DFT results

When cubic triiron silicide (space group Fm3̄m) is calculated with RPBE, the elastic constant C33 is 255 GPa, the elastic constant C44 is 137 GPa and the elastic constant C66 is 137 GPa. Measurements on it find a C44 of 135 GPa (single crystal, 293 K, ultrasonic).

When hexagonal tungsten carbide is calculated with vdW-DF3-opt2, the elastic constant C33 is 962 GPa, the elastic constant C44 is 310 GPa and the elastic constant C66 is 238 GPa. Experiment gives it a C33 of 972 GPa (single crystal, ultrasonic pulse-echo) and a C44 of 328 GPa (single crystal, ultrasonic pulse-echo).

We ran vdW-DF3-opt2 on monoclinic CaFeSi₂O₆ (space group C2/c) and found that its elastic constant C33 is 245 GPa, its elastic constant C44 is 48.5 GPa and its elastic constant C66 is 68.4 GPa.

When cubic barium hexaboride (space group Pm3̄m) is calculated with revPBE, the elastic constant C33 is 371 GPa, the elastic constant C44 is 101 GPa and the elastic constant C66 is 101 GPa.

We ran r2SCAN+D4 on Ag (space group Fm-3m) and found that its elastic constant C33 is 132 GPa, its elastic constant C44 is 48.5 GPa and its elastic constant C66 is 48.5 GPa. Experiment gives Ag (Fm-3m) a C44 of 46 GPa (single crystal, 300 K).

When rhombohedral potassium magnesium carbonate (space group R3̄m) is calculated with vdW-DF2, the elastic constant C33 is 63.1 GPa, the elastic constant C44 is 12.2 GPa and the elastic constant C66 is 54.7 GPa.

When TiP-type molybdenum monocarbide is calculated with revPBE+D3, the elastic constant C33 is 496 GPa, the elastic constant C44 is 205 GPa and the elastic constant C66 is 177 GPa.

When skutterudite CeFe₄P₁₂ is calculated with PBE+D3, the elastic constant C33 is 382 GPa, the elastic constant C44 is 135 GPa and the elastic constant C66 is 135 GPa.

We ran B3LYP on rutile nickel fluoride (space group P4₂/mnm) and found that its elastic constant C33 is 214 GPa, its elastic constant C44 is 44.5 GPa and its elastic constant C66 is 93.1 GPa. As measured, it has a C33 of 220.8 GPa (300 K, ultrasonic pulse superposition), a C44 of 46.5 GPa (300 K, ultrasonic pulse superposition) and a C66 of 99.4 GPa (300 K, ultrasonic pulse superposition).

We ran vdW-DF3-opt2 on Mn2Al3Si3O11(OH)3 (space group P21/m) and found that its elastic constant C33 is 272 GPa, its elastic constant C44 is 59.9 GPa and its elastic constant C66 is 86.8 GPa.

When langasite-type CTGS is calculated with r2SCAN+D3, the elastic constant C33 is 236 GPa, the elastic constant C44 is 36.4 GPa and the elastic constant C66 is 41.5 GPa. In experiments on Ca3Ga3TaSi2O14 (P321), the C33 is 225.1 GPa (impedance and pulse-echo), the C44 is 41.7 GPa (296 K, at constant electric field) and the C66 is 40.6 GPa (impedance and pulse-echo).

When monoclinic indium tantalate is calculated with DFT-LDA, the elastic constant C33 is 308 GPa, the elastic constant C44 is 76.8 GPa and the elastic constant C66 is 80.0 GPa.